At the PBEsol level, wurtzite cadmium telluride in #186 (+1% uniaxial strain along [0001]) (remark: without LO-TO splitting) shows a highest Γ-point phonon frequency of 143 cm^-1. Experimentally, unstrained CdTe (F-43m) has a highest zone-centre phonon of 141 cm⁻¹ (Raman scattering).